Calculated properties

compound; space group; case; method; remark; result; lab value
ZnMgS₂; I4̄2d, tetragonal; (1 1 0) surface, 5.9 Å slab; HSE06; -; ionization energy 6.78 eV; -
zircon-type ytterbium orthovanadate; -; (1 1 0) surface, 7.4 Å slab; r2SCAN; doubtful: it includes the strain energy of another functional's geometry; surface energy 0.97 J/m^2; -
AlCuBaSi₂; I4̄m2, tetragonal; -; optB86b-vdW; -; average DOS within approximately ±0.2 eV of the Fermi level 0.244 states/eV per atom; -
Al₃B₂As₅; I4̄m2, tetragonal; B-site Ga (Ga_B), on 1 of 10 sublattice sites; HSE06; -; "calculated width of the largest electronic gap close to EF 1.399 eV; calculated HOMO-LUMO energy gap ΔEHL 1.399 eV"; -
Ga₃PdLa₃Ge₂; P6̄2m, hexagonal; (101̄0) surface, 12.5 Å slab; PBEsol; -; surface energy 0.98 J/m^2; -
Y₃PTe₂; P3̄m1, trigonal; (101̄0) surface, 14.3 Å slab; PBEsol; -; surface energy 1.17 J/m^2; -
NbIr; P4/mmm; (101) surface, 4.6 Å film; PBEsol; doubtful: the cells may differ in a second way, such as a distortion that only some of them made, so their differences needn't come from the stated change; surface energy 2.41 J/m^2; -
InZnSc; P6₃mc, hexagonal; (112̄0) surface, 8.9 Å slab; optB86b-vdW; -; calculated electronic band gap 0.00 eV; -
Ba₆O₅F; C2/m, monoclinic; O-site Cl (Cl_O) (site 3 of 3), on 1 of 15 sublattice sites; r2SCAN; -; "a 6.833 Å; b-axis lattice constant 11.82 Å; lattice parameter c 6.847 Å; average distance from the dopant site to its 6 nearest neighbors 2.998 Å; ΔV/V (per-atom volumes) 2.388 %"; -
SrCa2V2O8; C2/m; -; HSE06; doubtful: the cell and its end members may not have kept one structure; ΔE_mix vs. C2/m Ca₃V₂O₈ and C2/m Sr₃V₂O₈ 2.098 meV per atom; -
CdFrCl₃; Pm3̄m, cubic; Cd-site In (In_Cd), on 1 of 8 sublattice sites; HSE06; doubtful: it includes the strain energy of another functional's geometry; ΔE_sub 0.83 eV; -
Al₂Ga₅As₇; Imm2, orthorhombic; Ga-site Si (Si_Ga) (site 3 of 3), on 1 of 10 sublattice sites; r2SCAN; -; "a 4.053 Å; b-axis lattice constant 28.05 Å; lattice parameter c 5.630 Å; average distance from the dopant site to its 4 nearest neighbors 2.402 Å; ΔV/V (per-atom volumes) 0.310 %"; -
In3GaSb4; C2; -; r2SCAN; -; average DOS within approximately ±0.4 eV of the Fermi level 0.398 states/eV per atom; -
Bi₃Ba₇O₂; I4/mmm, tetragonal; -; MS1; -; average DOS within approximately ±0.4 eV of the Fermi level 0.449 states/eV per atom; -
Bi₃Fe₂SbF₁₆; Cm, monoclinic; -; HSE06; -; "mass density 5.830 g/cm3; ⟨dNN⟩ 2.085 Å; a 11.28 Å; b-axis lattice constant 7.282 Å; lattice parameter c 9.754 Å; angle between the a and c axes of the conventional cell 124.2 °"; -
delafossite CuLaO₂; -; -; r2SCAN; -; volume per atom 18.1 Å³ per atom; volume = 18.10 Å³/atom (diffraction)
In₂Pd₉La; P4/mmm, tetragonal; neutral Pd vacancy (V_Pd) (site 1 of 4), 24-atom supercell; HSE06; -; average DOS within approximately ±0.4 eV of the Fermi level 0.337 states/eV per atom; -
InCdPS; R3m, rhombohedral; -; r2SCAN; -; heat of formation -0.57 eV atom⁻¹; -
GaAlRh₂Li₄; P4̄m2, tetragonal; -; SCAN+rVV10; -; "R at 589 nm 68.59 %; optical constant n at 589 nm 1.774; 193 nm extinction coefficient 1.058"; -
Zn₂HgMg₂S₅; Cm, monoclinic; neutral S vacancy (V_S) (next to 3 Mg and 1 Zn), 30-atom supercell; DD-r2SCANH; -; "calculated width of the largest electronic gap close to EF 2.592 eV; calculated HOMO-LUMO energy gap ΔEHL 2.592 eV"; -
YMn3Al4O12; Im-3; Zn substituting for Mn, 1 in 6; HSE06; not the ground state; maximum site-projected spin moment 3.829 μ_B; -
PdIrNb₂Si₂; Pmc2₁, orthorhombic; -; r2SCAN; -; "a 3.781 Å; b-axis lattice constant 7.355 Å; lattice parameter c 6.432 Å"; -
beta-zinc molybdate; -; Mo-site Sb (Sb_Mo), on 1 of 4 sublattice sites; r2SCAN; -; "net spin magnetisation per cell 1 μ_B; maximum site-projected spin moment 0.204 μ_B"; -
Al₈Ni₄CoMn₃; I4/mmm, tetragonal; -; r2SCAN; doubtful; net magnetic moment μ 0.47 μ_B/atom; -